Simulation summary

Measurements on RhPb (P6/mmm) find a volume of 20.61 Å³/atom (diffraction). When CoSn-type RhPb is calculated with HSE06+D3, the volume is 19.8 Å³ per atom.